First-principles data

Li2In2SiSe6 in Cc, on the r2SCAN+rVV10 structure
functional: G0W0 from HSE06
calculated bandgap: 3.19 eV
observed: band gap = 2.54 eV (powder)

La4InSbS9 in P41212
functional: r²SCAN+D4
calculated bandgap: 2.63 eV
observed: optical gap = 2.07 eV

rhombohedral BiFeO$_3$
functional: r²SCAN0
calculated bandgap: 4.88 eV

Mn$_2$ZnAs$_2$ in P$\bar{3}$m1, based on the r2SCAN crystal structure
functional: r²SCAN0
calculated bandgap: 1.91 eV

RbAg$_2$SbS$_4$ in P3$_2$21, at the r2SCAN+rVV10 geometry
functional: DD-RSH-CAM with spin-orbit coupling
calculated bandgap: 2.38 eV

CdTe
functional: HSE06, corrected for spin-orbit coupling
calculated bandgap: 1.19 eV
observed: band gap = 1.56 eV (bulk)

Ba(N$_3$)$_2$ in P2$_1$/m
functional: HSEsol
calculated bandgap: 5.09 eV

NaMgF3 in Pnma
functional: r2SCAN
calculated bandgap: 8.04 eV

RbPSe$_6$ in Pca2$_1$
functional: HSE06
calculated bandgap: 2.82 eV

spinel CdFe$_2$O$_4$ in Fd$\bar{3}$m, DFT+U geometry obtained with the r2SCAN functional
functional: CAM-B3LYP
calculated bandgap: 6.52 eV
observed: band gap = 2.3 eV

marcasite-type OsAs$_2$, based on the r2SCAN crystal structure
functional: G0W0 from r²SCAN
calculated bandgap: 0.98 eV
observed: optical gap = 0.9 eV (300 K, direct)

Y$_3$Fe$_5$O$_{12}$ in Ia$\bar{3}$d
functional: r²SCANh
calculated bandgap: 2.74 eV
observed: band gap = 2.8 eV